When Ti8V4PdAu3 [Cm, no. 8] is calculated with PET-OMAD-S (machine-learned potential), the cell volume per atom is 15.1 Å³ per atom.
When Ag2HgSnS3Te [Cm, no. 8] is calculated with PET-OMAD-S+D3(BJ) (machine-learned potential), the cell volume per atom is 24.5 Å³ per atom.
We ran MACE-MPA-0 (machine-learned potential) on Ir4Co6NiPtAl4 [Fmmm, no. 69] and found that its cell volume per atom is 12.8 Å³ per atom.
When Sc2CoSiGe [C2/m, no. 12] is calculated with DFT (PBEsol), the cell volume per atom is 16.0 Å³ per atom.
We ran hybrid DFT (HSE06) on Fe6In2Sn3Pb [Imm2] (remark: not the ground state) and found that its cell volume per atom is 19.7 Å³ per atom.
When Fr2Se [Fm-3m, no. 225] is calculated with PET-MAD-S 1.6 (machine-learned potential), the cell volume per atom is 50.3 Å³ per atom.
When ZrTa7Al4C4 [Cm] is calculated with DFT (r2SCAN), the cell volume per atom is 14.6 Å³ per atom.
When ordered LiTiPtAl0.5Ga0.5 [P4mm, no. 99] is calculated with PET-OMAD-S (machine-learned potential), the cell volume per atom is 14.7 Å³ per atom.
We ran SevenNet-l3i5 (machine-learned potential) on WSeO6 [R-3, no. 148] and found that its cell volume per atom is 11.4 Å³ per atom.
In the lab, Sr3Al2Sn2 (Immm) shows a volume of 31.21 Å³/atom (diffraction). When Sr3Al2Sn2 [Immm] is calculated with DFT (PBEsol), the cell volume per atom is 30.8 Å³ per atom.
We ran PET-OMat-S (machine-learned potential) on V2Bi [I4/mmm] and found that its cell volume per atom is 18.8 Å³ per atom.
We ran hybrid DFT (HSE06) on Ag2Au6InSb [C2, no. 5] and found that its cell volume per atom is 18.7 Å³ per atom.